Within GGA-PBEsol, HfLi4Zn in F-43m is found to have a density of states within about 0.2 eV of the Fermi energy of 0.364 states/eV per atom. Within GW (G0W0 from r²SCAN), Sn3Ge3Se5Te in P4mm ((001) plane strained biaxially by -0.8%) is found to have a calculated band gap of 0.26 eV. C5H6N2O5 in P-1 was studied in HSE06+D3(BJ), where its volume per atom equals 9.5 A^3/atom. As measured, C5H6N2O5 (P-1) has a volume of 9.51 Å³/atom (298 K, diffraction). Within PET-OMat-S (machine-learned potential), Nb3ZrBi2P2 in P3m1 is found to have a wavenumber of the lowest-lying optical phonon at the Brillouin zone centre (negative if imaginary) of 66.09 cm⁻¹.